compound & symmetry & system & functional & remark & result & observed \\
\hline
ordered W$_{0.5}$Mo$_{0.5}$N & P$\bar{6}$m2 & (11$\bar{2}$0)-oriented surface, d$_{slab}$ = 7.1 Å & DFT (PBE) & - & DOS within ~0.2 eV of E$_F$ 0.606 states/eV per atom & - \\
TaWGe$_2$Si$_2$ & C2/m & - & DFT (PBE) & - & DOS within ~0.2 eV of E$_F$ 0.265 states/eV per atom; Voigt–Reuss–Hill shear modulus 145.3 GPa; VRH Young's modulus 342.8 GPa & - \\
WC-type NbN & P-6m2 & (11-20) surface, 10.2 Å film & rev-vdW-DF2 & - & DOS within ~0.2 eV of E$_F$ 0.458 states/eV per atom & - \\
TiTa2Nb2N5 & C2/m & (100) surface, 13.9 Å film & DFT (PBE) & - & DOS within ~0.2 eV of E$_F$ 0.390 states/eV per atom & - \\
rock-salt zirconium carbide & Fm$\bar{3}$m & - & rVV10 & - & DOS within ~0.2 eV of E$_F$ 0.151 states/eV per atom; average band velocity magnitude at E$_F$ 5.569 10⁵ m/s & - \\
L12 Ni3Fe & Pm-3m & - & DFT (LDA) & - & DOS within ~0.2 eV of E$_F$ 0.768 states/eV per atom; spin polarization ratio near the Fermi energy -58.40 %; maximum local spin moment 2.736 Bohr magnetons & ordered moment 2.97 μB (for Fe, neutron diffraction) \\
WMo$_2$ & I4/mmm & (001)-oriented surface, d$_{slab}$ = 18.8 Å & DFT (PBEsol) & - & DOS within ~0.2 eV of E$_F$ 0.800 states/eV per atom & - \\
CdI2-type iron(II) bromide & - & freestanding sheet, 2-layer slab & DFT (r2SCAN) & - & DOS within ~0.2 eV of E$_F$ 0.817 states/eV per atom; spin polarization ratio near the Fermi energy -100 %; maximum local spin moment 3.577 Bohr magnetons & - \\
fcc cobalt & - & (001)-oriented surface, d$_{slab}$ = 6.9 Å & DFT (PBEsol) & - & DOS within ~0.2 eV of E$_F$ 1.222 states/eV per atom; spin polarization ratio near the Fermi energy -75.85 %; maximum local spin moment 1.796 Bohr magnetons & - \\
NiAgIn$_3$ & P3m1 & (11$\bar{2}$0)-oriented surface, d$_{slab}$ = 4.6 Å & DFT (PBE) & - & DOS within ~0.2 eV of E$_F$ 0.592 states/eV per atom & - \\
FeNiB$_2$ & Pmc2$_1$ & - & DFT (LDA) & doubtful & DOS within ~0.2 eV of E$_F$ 0.230 states/eV per atom & - \\
Fe$_3$Co & - & film with its surfaces parallel to the (010) planes, approximately 8 Å thick, {110} in cubic notation, with palladium replacing the outermost cobalt & DFT (r2SCAN) & - & DOS within ~0.2 eV of E$_F$ 0.718 states/eV per atom; spin polarization ratio near the Fermi energy -65.07 %; maximum local spin moment 3.065 Bohr magnetons & - \\
PdAuSn$_8$ & C222 & (010)-oriented surface, d$_{slab}$ = 17.6 Å & DFT (LDA) & doubtful & DOS within ~0.2 eV of E$_F$ 0.470 states/eV per atom & - \\
MnFeNi2 & I-4m2 & (100) surface, 3.6 Å film & DFT (PBE) & - & DOS within ~0.2 eV of E$_F$ 1.068 states/eV per atom; spin polarization ratio near the Fermi energy -62.98 %; maximum local spin moment 3.893 Bohr magnetons & - \\
PdSb2 & Pa-3 & (001) surface, 12.9 Å film & AM05 & - & DOS within ~0.2 eV of E$_F$ 0.312 states/eV per atom & - \\
GdRuPdSi$_2$ & I$\bar{4}$m2 & (100)-oriented surface, d$_{slab}$ = 4.1 Å & DFT (PBE) & doubtful & DOS within ~0.2 eV of E$_F$ 0.659 states/eV per atom; spin polarization ratio near the Fermi energy -4.62 % & - \\